DFT results

## AuIn₃Sn (#8)
MACE-MPA-0 (machine-learned potential) results
softest optical mode frequency at q = 0 (negative if unstable): 13.61 cm⁻¹

## chalcopyrite CuGaSe₂, (110) surface plane, 5.9 Å film
PW91 results
IP: 5.3 eV

## wurtzite CdS (P63mc), (11-20) surface, 8.4 Å film
PBE results
conduction band minimum below the vacuum level: 4.3 eV
lab value: CdS (P63mc): electron affinity 4.5 eV (n-type)

## cubic CeO₂
HSE06 results
calculated width of the largest electronic gap close to EF: 3.437 eV
calculated energy gap between occupied and unoccupied states: 3.437 eV
lab value: band gap 3.2 eV (fluorite, single crystal, UV-visible absorption)

## FeS₂Ti (#164)
LDA results
magnetic moment per atom: 0.5 μ_B/atom

## SnSb2Te4 (R-3m), sheet, 2 layers
HSE06 results
calculated energy gap: 0.5 eV

## ScInN2 (C2/m), (010) surface, 4.8 Å film
r²SCAN results
E_vac − EF: 4.1 eV

## Mo₂SSe₇W₂ (#8), substitutional I impurity at the Se site (site 7 of 7), 1 in 14
PBE+D3(BJ) results
unit-cell edge length a: 26.36 Å
length of lattice vector b: 3.269 Å
cell length c: 5.660 Å
doped-site bond distance d_avg, averaged over the 3 nearest neighbours: 2.759 Å
relative variation of the volume per atom: 1.610 %

## Mo2S3Te (Cm)
rev-vdW-DF2 results
remark: doubtful: it includes the strain energy of another functional's geometry
E_f: -0.8 eV per atom

## O₇PSc₃ (#160)
PBE results
remark: doubtful: it includes the strain energy of another functional's geometry
E_f: -3.1 eV per atom

## S₅SeSn₃ (#146), isolated sheet, 2 layers
LDA results
remark: doubtful
IP: 6.7 eV

## C₄NbTa₂Ti (#160), neutral Ti vacancy, 32-atom cell, from the pure elements
r²SCAN results
ΔEf: 6.4 eV

## beta-GaN, (110) surface plane, 6.4 Å film
PBEsol+D3 results
conduction band minimum below the vacuum level: 4.2 eV
lab value: GaN (P63mc): electron affinity 4.1 eV

## Al₂Co (#164), (11-20) surface plane, 4.1 Å film
CHGNet 0.3.0 (machine-learned potential) results
γ_surf: 1.4 J/m²

## WTaGeSi3 (P4mm)
MACE-MPA-0 (machine-learned potential) results
mean atomic volume: 14 Å3/atom

## AlGaPSb (#156), neutral P antisite on the Ga site, 36-atom cell, from the pure elements
PBEsol results
ΔEf: 2.0 eV